{"formula": "Zn2CaPAs", "sg": "P3m1", "xc": "DFT-PBEsol", "average volume per atom [Å³ per atom]": 19.5}
{"formula": "NbAlC2", "sg": "P6_3mc", "xc": "DFT-r2SCAN", "average volume per atom [Å³ per atom]": 13.2}
{"formula": "CuMgSbBr", "sg": "P4/mmm", "xc": "DFT (LDA)", "remark": "without LO-TO splitting", "top zone-centre optical mode [cm-1]": 243}
{"formula": "ZnGeN2", "sg": "P3m1", "xc": "DFT-PBE", "ΔHf [eV/atom]": 0.01}
{"formula": "Ti3InN4", "sg": "Pm-3m", "xc": "DFT-PBEsol", "bulk modulus [GPa]": 259}
{"formula": "Au3Ag2Pt", "sg": "P4mm", "xc": "PET-OMat-S (machine-learned potential)", "average volume per atom [Å³ per atom]": 17.4}
{"formula": "Hf2ScNaO6", "sg": "Pmm2", "case": "3 GPa", "xc": "DFT-PBEsol", "remark": "doubtful", "minimum distance from Hf to its nearest neighbors [angstrom]": 1.963}
{"formula": "MnPtGa", "sg": "P63/mmc", "case": "+1% uniaxial strain along [1-100]", "xc": "PET-OMat-S (machine-learned potential)", "strain energy [meV atom⁻¹]": 0.540, "σ_uniaxial (tensile > 0) [GPa]": 1.165}
{"formula": "NiClI", "case": "2D form", "xc": "DFT-PBE", "highest spin moment of any atom [μ_B]": 1.333}
{"formula": "InSc2La2N5", "sg": "C2/m", "xc": "DFT (LDA)", "average La-site bond length (6 nearest neighbors) [angstrom]": 2.504}
{"formula": "3R-WS2", "sg": "R3m", "case": "+2% biaxial strain in the (10-10) plane", "experimental value": "unstrained WS2 (3R, R3m): optical gap = 2.07 eV", "xc": "DFT (LDA)", "computed band gap [eV]": 0.93}
{"formula": "Ga4TeSe2S", "sg": "Cm", "case": "(001) in-plane biaxial strain of +2.4%", "xc": "rev-vdW-DF2", "lattice parameter a [angstrom]": 11.17, "b [angstrom]": 6.500, "lattice constant c [angstrom]": 7.781, "ρ_calc [g/cm^3]": 4.966, "average distance from each atom to its closest neighbor [angstrom]": 2.579, "minimum distance from Se to its nearest neighbors [angstrom]": 2.480}
{"formula": "GeHg2SnO5", "sg": "P3m1", "xc": "PBE+D3(BJ)", "mean density of states in a window of roughly ±0.2 eV centred on EF [states/eV per atom]": 0.191}
{"formula": "Ta2LiNaO6", "sg": "Fm-3m", "xc": "DFT-PBEsol", "remark": "doubtful", "directional harmonic mean hole mass ⟨1/mh*⟩⁻¹ [m_e]": 1.641}
{"formula": "Zn2Hg2BeTe5", "sg": "R3m", "xc": "DFT-PBE", "lattice parameter a [angstrom]": 4.425, "lattice constant c [angstrom]": 54.86, "ρ_calc [g/cm^3]": 6.313, "average distance from each atom to its closest neighbor [angstrom]": 2.670}
{"formula": "ordered W0.5Mo0.5N", "sg": "C2/m", "case": "-0.5% [010] uniaxial strain", "xc": "DFT-PBE", "lattice parameter a [angstrom]": 12.52, "b [angstrom]": 2.840, "lattice constant c [angstrom]": 7.590, "ρ_calc [g/cm^3]": 12.64, "average distance from each atom to its closest neighbor [angstrom]": 2.171, "minimum distance from W to its nearest neighbors [angstrom]": 2.156}
{"formula": "BiSc3O6", "sg": "R32", "case": "R3 site ordering, fraction of unlike pairs = 38%", "xc": "DFT-PBE", "directional harmonic mean hole mass ⟨1/mh*⟩⁻¹ [m_e]": 5.740}
{"formula": "ordered Hf0.5Zr0.5O2", "sg": "I4_1/a", "xc": "DFT (LDA)", "computed band gap [eV]": 4.17}
{"formula": "CrVSe2", "sg": "C2/m", "case": "(001) in-plane biaxial strain of +2%", "xc": "SCAN", "mean density of states in a window of roughly ±0.4 eV centred on EF [states/eV per atom]": 0.265, "highest spin moment of any atom [μ_B]": 3.650}
{"formula": "beta-MnO2", "sg": "P42/mnm", "case": "+2.4% biaxial strain in the (001) plane, other dimensions held", "experimental value": "unstrained MnO2 (rutile, P42/mnm): ordered moment = 2.34 μB (for Mn, neutron scattering)", "xc": "DFT-HSE06", "remark": "doubtful: differences from other cells or methods may come from unequal k-meshes, smearings or other settings", "highest spin moment of any atom [μ_B]": 2.559}
{"formula": "ordered Cd0.2Zn0.8S", "sg": "I-4m2", "case": "(110) in-plane biaxial strain of +1%", "xc": "DFT-PBE", "directional harmonic mean hole mass ⟨1/mh*⟩⁻¹ [m_e]": 0.356, "strain energy [meV atom⁻¹]": 0.912, "average in-plane normal stress (+ tensile, − compressive) [GPa]": 0.767}
{"formula": "Sn2OF2", "sg": "C2/m", "case": "-2.25% [001] uniaxial strain", "xc": "HSE06@PBE", "computed direct gap Eg,dir [eV]": 3.333}
{"formula": "K2NiF4-type distrontium stannate", "sg": "I4/mmm", "case": "(001) in-plane biaxial strain of +1.5%", "xc": "DFT-PBE", "strain energy [meV atom⁻¹]": 3.865, "average in-plane normal stress (+ tensile, − compressive) [GPa]": 2.741}
{"formula": "Rh2O3", "sg": "R-3c", "case": "+3% biaxial strain in the (0001) plane", "xc": "DFT-PBE", "strain energy [meV atom⁻¹]": 18.22, "average in-plane normal stress (+ tensile, − compressive) [GPa]": 8.904}
{"formula": "AlGaNAs", "sg": "P3m1", "xc": "PET-OMat-S (machine-learned potential)", "average volume per atom [Å³ per atom]": 17.1}
{"formula": "HfSi2O6", "sg": "C222", "xc": "DFT-PBEsol", "ΔHf [eV/atom]": -3.02}
{"formula": "NbTa5C6", "sg": "C2/m", "case": "-0.8% [100] uniaxial strain", "xc": "DFT-r2SCAN", "d_max from C to its first coordination shell [angstrom]": 2.252, "average Poisson strain [%]": 0.204}
{"formula": "ordered Si0.5Ge0.5", "sg": "P3m1", "case": "+2.25% shear, axes [1-100] and [0001]", "xc": "DFT-PBEsol", "remark": "doubtful: the gap is so narrow that the bands may be inverted", "directional harmonic mean hole mass ⟨1/mh*⟩⁻¹ [m_e]": 0.135}
{"formula": "ZrSSe", "sg": "P3m1", "xc": "rev-vdW-DF2", "modulus of rigidity (Hill average) [GPa]": 24.37, "E_VRH [GPa]": 59.50, "stiffness matrix element C11 [GPa]": 121.3, "stiffness matrix element C12 [GPa]": 25.31, "stiffness matrix element C13 [GPa]": 9.12}
{"formula": "HTlO2", "sg": "Pa-3", "xc": "PET-OMat-S+D3(BJ) (machine-learned potential)", "longitudinal wave velocity of the polycrystalline aggregate [km/s]": 4.286, "shear sound speed (polycrystalline) [km/s]": 1.948, "elastic Debye temperature θD [K]": 295.5}
{"formula": "Ni3CoGe2Si2", "sg": "Pm", "case": "(010) biaxial strain, ε∥ = +1.6%, ε⊥ = 0", "xc": "DFT (LDA)", "mean density of states in a window of roughly ±0.2 eV centred on EF [states/eV per atom]": 0.325}
{"formula": "BaSb2O6 (barium metaantimonate)", "sg": "P-31m", "xc": "DFT-PBEsol", "minimum optical phonon frequency ω_min at the Γ point (imaginary modes negative) [cm-1]": 90.95, "one-third of the trace of the high-frequency dielectric tensor": 3.488, "orientationally averaged refractive index in the long-wavelength limit": 1.867, "birefringence n∥ − n⊥ relative to the optic axis": -0.145}